Calculated properties

compound  space group  theory  result  observed
W18O49  P2/m  BEEF-vdW  length of lattice vector a 14.201 Å; b lattice parameter 3.818 Å; c-axis lattice parameter 17.897 Å; β 110.64 degrees  a = 18.318, b = 3.783, c = 14.028 Å (diffraction structure refinement, on the paper's own axes)
A15 Nb3Sn  Pm-3n  optB88-vdW  effective isotropic shear modulus μ 27.9 GPa; Young's modulus of a randomly oriented polycrystal 79.4 GPa; isotropic transverse contraction ratio 0.420; elastic stiffness c11 219 GPa; elastic stiffness c12 140 GPa; elastic stiffness c13 140 GPa  Young's modulus 130 GPa (A15, polycrystal, 300 K, reacted layer, about 1-2 at.% Cu, slightly Sn-poor, vibrating reed), C11 253.8 GPa (single crystal, 300 K, 24.5 at.% Sn, ultrasonic), C12 112.4 GPa (single crystal, 300 K, ultrasonic velocity)